We ran PBEsol on monoclinic Mg3ZnHg2O6 [Pm, #6] and found that its average electronic part of the relative permittivity is 5.598 and its long-wavelength index of refraction (isotropic average) is 2.366.

When LaAuS2 [C2/m] is calculated with r²SCAN+D4, the average electronic part of the relative permittivity is 5.837 and the long-wavelength index of refraction (isotropic average) is 2.416.

When monoclinic Y2SiGeO7 [P2_1/m, #11] is calculated with r2SCAN, the average electronic part of the relative permittivity is 3.238 and the long-wavelength index of refraction (isotropic average) is 1.799.

We ran PBEsol on hexagonal LiICl2 [P6_3/mmc, #194] (remark: doubtful) and found that its average electronic part of the relative permittivity is 4.074 and its long-wavelength index of refraction (isotropic average) is 2.018.

We ran r2SCAN on tetragonal Cs2AgCl7 [I4/mmm, #139] (remark: doubtful) and found that its average electronic part of the relative permittivity is 4.790 and its long-wavelength index of refraction (isotropic average) is 2.189.

We ran r2SCAN on tetragonal BiTaSe4 [I4_1/a, #88] (remark: doubtful) and found that its average electronic part of the relative permittivity is 16.02 and its long-wavelength index of refraction (isotropic average) is 4.003.

When orthorhombic La2Ga2O2Se3S [Pmc2_1, #26] is calculated with PBEsol, the average electronic part of the relative permittivity is 8.144 and the long-wavelength index of refraction (isotropic average) is 2.854.

We ran PBEsol on RbLiAg2Te2 [P-3m1] (remark: doubtful) and found that its average electronic part of the relative permittivity is 8.727 and its long-wavelength index of refraction (isotropic average) is 2.954.

When monoclinic LaAsS2 [Cm, #8] is calculated with PBEsol (remark: doubtful), the average electronic part of the relative permittivity is 7.819 and the long-wavelength index of refraction (isotropic average) is 2.796.

We ran PBEsol on rhombohedral LiGeP [R3m, #160] (remark: doubtful) and found that its average electronic part of the relative permittivity is 10.68 and its long-wavelength index of refraction (isotropic average) is 3.268.

When brownmillerite Sr2In2O5 [Ima2, #46] ((100) biaxial strain, ε = -1.2%) is calculated with PBEsol (remark: doubtful), the average electronic part of the relative permittivity is 4.300 and the long-wavelength index of refraction (isotropic average) is 2.074.

When orthorhombic K3NaC4N4 [Fmm2, #42] is calculated with r2SCAN, the average electronic part of the relative permittivity is 2.058 and the long-wavelength index of refraction (isotropic average) is 1.435.

We ran PBEsol on orthorhombic SrCdC2N4 [Cmcm, #63] and found that its average electronic part of the relative permittivity is 3.575 and its long-wavelength index of refraction (isotropic average) is 1.891.

When rhombohedral zinc carbodiimide [R-3m, #166] is calculated with PBEsol, the average electronic part of the relative permittivity is 5.023, the long-wavelength index of refraction (isotropic average) is 2.241 and the signed birefringence (nε − nω) is 0.865.

When monoclinic Cs3TlIn2O6 [C2/m, #12] is calculated with r2SCAN, the average electronic part of the relative permittivity is 4.506 and the long-wavelength index of refraction (isotropic average) is 2.123.

When monoclinic BiPSe2I2 [Pm, #6] is calculated with N12 (remark: doubtful), the average electronic part of the relative permittivity is 11.15 and the long-wavelength index of refraction (isotropic average) is 3.339.

When orthorhombic Ba2C3 [Pnnm, #58] is calculated with PBEsol (remark: doubtful), the average electronic part of the relative permittivity is 7.434 and the long-wavelength index of refraction (isotropic average) is 2.727.

When monoclinic Pb2CdSeS2 [C2/c, #15] is calculated with r2SCAN (remark: doubtful), the average electronic part of the relative permittivity is 12.37 and the long-wavelength index of refraction (isotropic average) is 3.517.

When hexagonal Lu2TeSeH2 [P-6m2, #187] (1/1 superlattice) is calculated with PBEsol (remark: doubtful), the average electronic part of the relative permittivity is 10.82 and the long-wavelength index of refraction (isotropic average) is 3.290.

When monoclinic Sr2In2O2Te3 [C2/m, #12] is calculated with r²SCAN+D4 (remark: doubtful), the average electronic part of the relative permittivity is 8.257 and the long-wavelength index of refraction (isotropic average) is 2.873.

We ran PBEsol on tetragonal HfPtO4 [I4_1md, #109] (remark: doubtful) and found that its average electronic part of the relative permittivity is 7.421 and its long-wavelength index of refraction (isotropic average) is 2.724.

We ran PBEsol on monoclinic CsVOBr4 [C2, #5] (remark: doubtful) and found that its average electronic part of the relative permittivity is 4.495 and its long-wavelength index of refraction (isotropic average) is 2.120.

We ran PBEsol on monoclinic GeSnSSe [Cm, #8] (remark: doubtful) and found that its average electronic part of the relative permittivity is 20.96 and its long-wavelength index of refraction (isotropic average) is 4.578.

When Li5InO4 [C2/m] is calculated with r2SCAN, the average electronic part of the relative permittivity is 3.236 and the long-wavelength index of refraction (isotropic average) is 1.799.

When monoclinic CsAuTe2Se [C2/c, #15] is calculated with r2SCAN (remark: doubtful), the average electronic part of the relative permittivity is 8.248 and the long-wavelength index of refraction (isotropic average) is 2.872.

We ran PBEsol on tetragonal Zr3GeO8 [I-42m, #121] and found that its average electronic part of the relative permittivity is 5.253, its long-wavelength index of refraction (isotropic average) is 2.292 and its signed birefringence (nε − nω) is -0.091.

We ran PBEsol on hexagonal rubidium cadmium trichloride [P6_3/mmc, #194] and found that its average electronic part of the relative permittivity is 3.004, its long-wavelength index of refraction (isotropic average) is 1.733 and its signed birefringence (nε − nω) is 0.061. In the lab, RbCdCl3 (Pnma) shows a refractive index of 1.696 (powder, at 589 nm, middle principal value, grain immersion in white light).

We ran r2SCAN on monoclinic BeZn3Te3S [Cm, #8] and found that its average electronic part of the relative permittivity is 7.178 and its long-wavelength index of refraction (isotropic average) is 2.679.

We ran r2SCAN on monoclinic AlIn3SnO8 [Cm, #8] and found that its average electronic part of the relative permittivity is 3.697 and its long-wavelength index of refraction (isotropic average) is 1.923.

We ran r²SCAN+D3(BJ) on Ba2Sb2Se5 [P21/c] and found that its average electronic part of the relative permittivity is 8.002 and its long-wavelength index of refraction (isotropic average) is 2.829.

We ran PBEsol on orthorhombic Ca2SnTe3 [Immm, #71] (+1% uniaxial strain parallel to [010]) (remark: doubtful) and found that its average electronic part of the relative permittivity is 12.21 and its long-wavelength index of refraction (isotropic average) is 3.494.

When AcCuOTe [P4/nmm] (+2% biaxial strain in the (001) plane, other dimensions held) is calculated with PBEsol (remark: doubtful), the average electronic part of the relative permittivity is 8.623 and the long-wavelength index of refraction (isotropic average) is 2.936.